Compound & Space group & System & Functional & Theoretical E$_{g}$ [eV] & observed \\
\hline
rock-salt CsCl & Fm-3m & - & WC & 5.1 & CsCl (Pm-3m): band gap = 8.3 eV \\
orthorhombic Ge1 O8 Si1 Zr2 & Pmmm & (010) biaxial strain, ε = -0.5% & GGA-PBEsol & 1.5 & - \\
tetragonal Hf3 O8 Sn1 & P4/mmm & lattice parameters set to Hf$_{3}$GeO$_{8}$ values & r²SCAN & 2.6 & - \\
tetragonal Ba2 Hf1 O6 Zr1 & P4/mmm & - & WC & 3.2 & - \\
hexagonal C7 Pb1 Si4 & P$\bar{6}$ & - & GLLB-SC & 1.0 & - \\
Mo2SSe3 & P-3m1 & +1.5% biaxial strain in the (0001) plane, other dimensions held & DFT-LDA & 0.4 & - \\
tetragonal ordered AlP$_{0.5}$As$_{0.5}$ & P$\bar{4}$m2 & - & GGA-PBEsol & 1.3 & - \\
low quartz (SiO$_{2}$) & - & P = 4 GPa & HSEsol & 7.9 & SiO2 (quartz, P3121) at ambient pressure: band gap = 9.0 eV (approximate) \\
BiSbSeTe2 & - & sheet & DFT-LDA & 0.6 & - \\
YIn2AlN4 & P2/m & - & GW (G0W0@PBEsol) & 1.1 & - \\
As3 Bi2 Br3 Ga2 & - & freestanding sheet & HSE06@PBE & 1.3 & - \\
SnTiC2 & R-3m & at 6 GPa & WC & 0.0 & - \\
tetragonal O6 Sn1 Sr2 Ti1 & P4/mmm & - & HSE & 4.4 & - \\
Cd2STe & P3m1 & +3% biaxial strain in the (0001) plane & B3LYP & 1.3 & - \\
orthorhombic ordered Hf$_{0.5}$Zr$_{0.5}$O$_{2}$ & Cmmm & - & LAK & 4.3 & - \\
RuCu9Al2 & P-3m1 & at 5 GPa & r²SCAN & 0.0 & - \\
ThO2 & Fm-3m & - & HSEsol & 6.1 & band gap = 5.4 eV (fluorite (cubic), single crystal, spectroscopic ellipsometry) \\
orthorhombic Ge2 N2 O1 & Cmc2$_{1}$ & (001) plane strained biaxially by +1.6%, remaining dimensions unchanged & HSE06@PBE & 4.1 & - \\
ordered AlSe$_{0.5}$S$_{0.5}$ & - & freestanding sheet & GGA-PBE & 2.0 & - \\
triclinic Ge1 Si5 & P$\bar{1}$ & lattice parameters set to SnSi$_{5}$ values & DFT-LDA & 0.4 & - \\
HfW2TiSi4 & Pm & - & rVV10 & 0.0 & - \\
tetragonal C1 Ge1 Si2 & I$\bar{4}$2d & (001) plane strained biaxially by +2%, remaining dimensions unchanged & PBE0@PBE & 1.6 & - \\
orthorhombic F4 Fe1 Sn1 & Cmmm & - & GGA-PBEsol & 0.2 & - \\
trigonal Mg2 O3 Zn1 & P$\bar{3}$m1 & ε_[1$\bar{1}$00] = +1.6%, uniaxial & HSE06@PBE & 4.9 & - \\